First-principles data

- Zn2MgS3 (Cc, monoclinic): r2SCAN compression modulus 71 GPa
- Ni3Sc2 (I4/mmm, tetragonal): r2SCAN compression modulus 121 GPa
- Ga3Pd4Ge (R3, rhombohedral): r2SCAN compression modulus 141 GPa
- BaLiBO3 (P21/c, monoclinic): r2SCAN compression modulus 72 GPa
- ordered Hg0.25Zn0.75S (Pmn21, orthorhombic): r2SCAN compression modulus 73 GPa
- AgMg4Ba (Pmma, orthorhombic): r2SCAN compression modulus 30 GPa
- Ga4BaO7 (C2/c, monoclinic): r2SCAN compression modulus 96 GPa
- PtPb2O6 (Pnnm, orthorhombic): r2SCAN compression modulus 144 GPa
- LiSrCd4 (P6/mmm): r2SCAN compression modulus 36 GPa
- TaKOBr4 (C2, monoclinic): r2SCAN compression modulus 14 GPa
- Na5Tm4Si4O16F (I-4): r2SCAN+rVV10 compression modulus 129 GPa
- alpha-Ga2O3 (R-3c, rhombohedral): r2SCAN+rVV10 compression modulus 240 GPa; vs measured: bulk modulus = 220 GPa (powder, synchrotron X-ray diffraction in a diamond-anvil cell)
- MgNa2GeO4 (Pc, monoclinic): r2SCAN compression modulus 75 GPa
- Nb5Sb4 (I4/m, tetragonal): PBEsol compression modulus 109 GPa
- haydeeite (Cu3MgO6H6Cl2): r2SCAN+U compression modulus 48 GPa
- VPaO5 (Pbcm, orthorhombic): r2SCAN+rVV10 compression modulus 158 GPa